Computed values

Calculations on fluorite-type SnO2 (space group Fm-3m) with PET-OMat-S (machine-learned potential) yield a shear modulus (Hill average) of 44.00 GPa, a Young's modulus (Hill average) of 121.8 GPa, an elastic constant C11 of 433.6 GPa, an elastic constant C12 of 45.90 GPa, an elastic constant C44 of 4.67 GPa and a Poisson's ratio (Hill average) of 0.384. Measurements on SnO2 (P42/mnm) find a shear modulus of 101.7 GPa, a Young's modulus of 263 GPa (298 K) and a Poisson's ratio of 0.29 (single crystal, Voigt-Reuss-Hill average of ultrasonic elastic constants).
Calculations on an ultrathin sheet of hafnium tritelluride with HSE06 (remark: doubtful: the k-mesh, or the interpolation on it, may be too coarse) yield a work function of 5.28 eV.
Calculations on ordered KMgP₀.₅Sb₀.₅ (space group P3m1, no. 156) with PBE yield a shear modulus (Hill average) of 8.18 GPa, a Young's modulus (Hill average) of 21.74 GPa, an elastic constant C11 of 54.95 GPa, an elastic constant C12 of 22.34 GPa, an elastic constant C13 of 3.98 GPa and an elastic constant C33 of 33.14 GPa.
With AM05, we obtain for an ultrathin sheet of NbSSe (remark: doubtful) a work function of 5.66 eV.
With TPSS, we obtain for Li₂AgSn (space group F4̄3m, no. 216) (at p = 10 GPa) a density of states within about 0.2 eV of the Fermi level of 0.228 states/eV per atom and a mean Fermi velocity of 11.07 10⁵ m/s.
Calculations on Hf₂AgCd (space group P4mm, no. 99) (+3% (001) biaxial strain, out-of-plane dimension fixed) with PBE yield a density of states within about 0.2 eV of the Fermi level of 0.339 states/eV per atom, a mean Fermi velocity of 5.184 10⁵ m/s, an energy relative to the unstrained cell of 22.24 meV/atom and a mean in-plane stress, positive in tension of 5.386 GPa.
Calculations on PbCdS2 (space group R3m) with SCAN yield a volume of 29.5 Å³ per atom.
Calculations on NaSnP (space group P6₃mc, no. 186) (+3% (101̄0) biaxial strain, out-of-plane dimension fixed) with PBE yield an energy relative to the unstrained cell of 9.552 meV/atom and a mean in-plane stress, positive in tension of 1.796 GPa.